Compound  Symmetry  System  Theory  Remark  Result  experimental value
C4H12Br6O4Ta2  P-1  -3% biaxial strain in the (001) plane  rVV10  -  mean atomic volume 14 Å3/atom  unstrained C4H12Br6O4Ta2 (P-1): volume 14.38 Å³/atom (100 K, diffraction)
2H-YCuO<sub>2</sub>  #194  (10-10) plane strained biaxially by +2.4%  LDA  doubtful  m<sub>h</sub>* (harmonic average over directions) 1.663 mₑ  -
EuFCl  #129  under uniaxial strain of +2% in the [001] direction  r2SCANh  -  largest local magnetic moment (spin contribution) 6.624 μB  -
Pt-Pb compound Pt<sub>7</sub>Pb  #225  -  PET-OMAD-S (machine-learned potential)  -  formation enthalpy 0.0 eV/atom  -